Simulation summary

compound, symmetry, case, experiment, functional, theoretical E_gap [eV]
AcCl4K, #227, -, -, r2SCAN, 4.48
Ga3In5Te8, #6, "(001) plane strained biaxially by +1.5%, remaining dimensions unchanged", -, LDA, 0.00
Ir4Si5V, #156, -, -, HSE06, 0.00
Au2BaMg2, #139, +1.5% [001] uniaxial strain, -, HSE06, 0.00
MnRu, #221, same cell size and shape as MnFe, -, HSE06, 0.00
AlB2Ga2N5, #160, -, -, HSE06, 4.03
CdCu4S4Se4Si2Zn, #1, -1% [010] uniaxial strain, -, HSE06, 1.95
Co6GeV, #123, -, -, LDA, 0.00
MoN, P63/mmc, -1.5% biaxial strain in the (11-20) plane, "unstrained MoN (P63mc): band gap = 0 eV (a metal, no gap)", WC, 0.00
MgO2Sr, #63, -, -, LDA+U, 3.53
GeO4Si, #109, "(001) plane strained biaxially by +3%, remaining dimensions unchanged", -, HSE06, 4.65
BaIn2O4, #166, "+5.4% shear, axes [1-100] and [11-20]", "unstrained BaIn2O4 (monoclinic, P21/c): band gap = 2.8 eV (powder, diffuse reflectance)", HSE06+D3, 2.39
InLa2Ni2, #127, (100) plane strained biaxially by +3.6%, "unstrained InLa2Ni2 (tetragonal Mo2FeB2 type, P4/mbm): band gap = 0 eV (metallic, no gap)", PBEsol, 0.00
Na2SrSe2, P-3m1, +1% biaxial strain in the (11-20) plane, -, GLLB-SC, 4.87
NbSbTi2, #40, (001) plane strained biaxially by -1.5%, -, PBEsol, 0.00
Cd2FeHgTe4, #25, +1.5% [010] uniaxial strain, -, HSE06, 1.45